First-principles data

According to r2SCAN+D3(BJ), Cd3Br4Cl2 (P-1) (-1.2% biaxial strain in the (100) plane) has a maximum distance from Br to its first-shell neighbors of 2.777 Å and a lattice strain Δd/d0 of the (100) planes of 1.062 %.
According to revPBE, Hf3ZrO8 (P-4m2) (remark: doubtful) has a harmonic average of the effective mass of holes over crystal directions of 1.245 m_e.
According to PET-MAD-S 1.6 (machine-learned potential), HfTiC2 (P63mc) has a lowest optical phonon frequency at Γ (imaginary shown as negative) of 88.12 cm-1.
At the r2SCAN+rVV10 level, ZnMgO2 (P3m1) (+1.6% biaxial strain in the (0001) plane) shows an electron band mass of 0.31 m_e.
At the DFT (PBEsol) level, AlGa5N6 (P3m1) shows a theoretical minimum direct band gap of 2.139 eV.
According to r2SCAN meta-GGA, Nb4TaN5 (Cm) (+1.5% biaxial strain in the (001) plane) has a density of electronic states g(E) within roughly 0.2 eV on either side of the Fermi level of 0.063 states/eV per atom, an E_strain of 10.53 meV per atom and an avg. in-plane stress (+ = tension) of 10.26 GPa.
According to r2SCAN meta-GGA, SnSi4C5 (I-4m2) has a ΔEf of -0.07 eV/atom.
According to DFT (PBEsol), Co5PtFeMn (Pmmm) (-2.4% uniaxial strain along [001]) has a highest spin magnetic moment among all atomic sites of 2.515 Bohr magnetons, an E_strain of 6.202 meV per atom and a uniaxial stress σ (positive in tension) of -7.254 GPa.
At the SevenNet-l3i5 (machine-learned potential) level, B4 ZnO (+2% uniaxial strain along [1-100], other dimensions held) (remark: without LO-TO splitting) shows a highest phonon wavenumber at q = 0 (without LO–TO splitting) of 497 cm-1. Measurements on unstrained ZnO (P63mc) find a highest zone-centre phonon of 551.7 cm⁻¹ (single crystal, 10 K, inelastic neutron scattering).
At the PET-OMat-S (machine-learned potential) level, Cs3LuI3Br3 (R3m) (at 1 GPa) shows an atomic volume of 48.2 Å^3/atom.
At the MACE-MPA-0+D3(BJ) (machine-learned potential) level, wurtzite MgTe (P63mc) (-1.5% biaxial strain in the (0001) plane) shows an E_strain of 3.479 meV per atom and an avg. in-plane stress (+ = tension) of -1.155 GPa.
At the DFT (PBEsol) level, β-Ga2O3 (C2/m) shows an atomic volume of 10.6 Å^3/atom. In the lab, it shows a volume of 10.44 Å³/atom (273 K, diffraction).
According to SevenNet-l3i5+D3(BJ) (machine-learned potential), ZnCdO2 (R3m) (-0.5% biaxial strain in the (11-20) plane) has an E_strain of 0.346 meV per atom and an avg. in-plane stress (+ = tension) of -0.772 GPa.
According to PW91, RhTi (P4/mmm) (+2.4% biaxial strain in the (001) plane) has a density of electronic states g(E) within roughly 0.2 eV on either side of the Fermi level of 1.334 states/eV per atom, a mean magnitude of the group velocity on the Fermi surface of 3.400 10⁵ m/s and an avg. in-plane stress (+ = tension) of 2.061 GPa.
At the SevenNet-0 (machine-learned potential) level, Cu5Pt3 (P2/m) shows an atomic volume of 13.5 Å^3/atom.
According to GW (G₀W₀@PBEsol), Zn2MgS2Se (P3m1) (+3% biaxial strain in the (0001) plane) has a theoretical band gap Eg of 2.44 eV.
According to GFN1-xTB (tight binding), Al3GaPSbAs2 (Amm2) (+2.4% biaxial strain in the (001) plane) has an atomic volume of 23.3 Å^3/atom.
At the DFT-LDA level, ReO3-type TiF3 (remark: doubtful: the cell isn't fully relaxed) shows a net magnetization of 0.24 μ_B/atom.
According to DFT (PBEsol), GaInO3 (I4/mcm) (at 12 GPa) has an atomic volume of 10.1 Å^3/atom. When GaInO3 (P63/mmc) at ambient pressure is measured, the volume is 11.42 Å³/atom (diffraction).
At the AM05 level, TiZrHfN3 (Imm2) (-1.5% uniaxial strain along [100]) shows a theoretical band gap Eg of 0.00 eV.
According to DFT (PBEsol), hP12-WB2 (P63/mmc) has a ΔEf of -0.38 eV/atom.
According to GW (G₀W₀@PBE), AlGaN2 (P3m1) has a theoretical band gap Eg of 3.86 eV.
According to r2SCAN+rVV10, calcio-olivine (Ca2SiO4) (remark: doubtful: it includes the strain energy of another functional's geometry) has a ΔEf of -3.40 eV/atom. When it is measured, the formation enthalpy is -539 kcal/mol, or -3.339 eV/atom (γ, single crystal, 298 K).
According to PET-OMAD-S (machine-learned potential), Zr3Hf2N5 (R-3m) (+1.2% uniaxial strain along [1-100]) has an atomic volume of 11.7 Å^3/atom.